Calculated properties

According to HSE06 hybrid DFT, Cs4AgI3 [Cmmm] (at 4 GPa) has a computed smallest valence-to-conduction band gap at the same k-point of 2.083 eV. According to PET-MAD-S 1.6 (machine-learned potential), SrAgSi3 [I4mm, tetragonal] (+2.4% biaxial strain in the (110) plane, other dimensions held) (remark: without LO-TO splitting) has a highest phonon wavenumber at q = 0 (without LO–TO splitting) of 323 1/cm. At the optB88-vdW level, WMnFeAl [F-43m, cubic] (+2% biaxial strain in the (001) plane) shows a DOS within ~0.2 eV of E_F of 0.230 states/eV per atom, a mean carrier speed at the Fermi energy of 2.094 10⁵ m/s, a strain energy of 14.15 meV per atom and a mean in-plane normal stress in the tension-positive convention of 8.848 GPa. According to DFT (PBEsol), Cs2GeF6 [Fm-3m, cubic] (remark: without LO-TO splitting) has a highest phonon wavenumber at q = 0 (without LO–TO splitting) of 593 1/cm. Measurements on Cs2GeF6 (Fm-3m) find a highest zone-centre phonon of 614 cm⁻¹ (powder, Raman).